DFT results

Mg3Cd3Zn2O8 (space group Pmm2) (+3% biaxial strain in the (001) plane) was studied in r2SCAN, where its a equals 3.197 Å, its b-axis lattice constant equals 9.147 Å, its lattice parameter c equals 6.207 Å, its D_calc equals 6.121 g/cm3, its ⟨d_NN⟩ equals 2.153 Å and its shortest Mg nearest-neighbour distance equals 2.104 Å.
Within PBE, ZnHfO3 (space group R3c) is found to have a Debye temperature from elastic wave velocities of 459.7 K.
Ge3Si2C7 (space group Cm) (-1.2% biaxial strain in the (100) plane) was studied in PBE, where its a equals 18.49 Å, its b-axis lattice constant equals 2.830 Å, its lattice parameter c equals 5.021 Å, its D_calc equals 4.562 g/cm3, its ⟨d_NN⟩ equals 1.728 Å and its shortest Ge nearest-neighbour distance equals 1.935 Å.
Hf6MoGa2 (space group P-62m) was studied in PET-OMat-S (machine-learned potential), where its bulk elastic modulus equals 111 GPa.
Within PBE, fluorite CdF2 (space group Fm-3m) (-2% biaxial strain in the (111) plane) is found to have a strain energy E_s of 3.184 meV per atom and a mean in-plane stress σ_∥ (positive = tensile) of -1.713 GPa.
Within SevenNet-l3i5 (machine-learned potential), ScGaO3 (space group C2/m) is found to have a lowest optical phonon frequency at Γ (imaginary shown as negative) of -36.07 cm⁻¹.
Hf3ZrC4 (space group P4/mmm) (on the lattice of Hf3TiC4) was studied in PET-MAD-S 1.6 (machine-learned potential), where its lowest optical phonon frequency at Γ (imaginary shown as negative) equals 106.8 cm⁻¹.
Within vdW-DF-cx, Zn2GeSiN4 (space group P21) (+3% biaxial strain in the (001) plane, other dimensions held) is found to have a theoretical E_g^dir of 2.390 eV.
CuAu3 (space group Pm-3m) was studied in r2SCAN, where its volume per atom equals 16.1 A^3/atom. Experiment gives it a volume of 15.76 Å³/atom (diffraction).
Within PBEsol, a 2D sheet of AlTaSe2Te2 (-1.5% uniaxial strain along a shortest lattice vector) (remark: doubtful) is found to have a work function of 4.76 eV.
Within PBEsol, NbCo2 (space group P-3m1) (on the lattice of VCo2) is found to have a theoretical energy gap of 0.00 eV. As measured, unstrained NbCo2 (MgCu2 type, Fd-3m) has a band gap of 0 eV (a metal, no gap).
Within PBEsol, Fe2GaN (space group P21) (+3% biaxial strain in the (010) plane) is found to have a mean density of states in a window of roughly ±0.2 eV centred on E_F of 0.623 states/eV per atom, a spin polarisation of the electronic states near the Fermi level of -47.82 %, a largest atomic spin magnetic moment of 1.718 μB, a strain energy E_s of 13.91 meV per atom and a mean in-plane stress σ_∥ (positive = tensile) of 6.268 GPa.